DFT results

formula	space group	case	method	remark	result	experiment
mackinawite (FeS)	P4/nmm	isolated sheet, 2L	r2SCAN+rVV10	doubtful	electronic density of states near the Fermi level (within about 0.2 eV) 0.484 states/eV per atom	-
CsCl-type KI	-	(110) facet, slab thickness = 15.4 Å	optB86b-vdW	-	computed lowest direct bandgap 2.934 eV	bulk KI (Fm-3m): band gap = 6.1 eV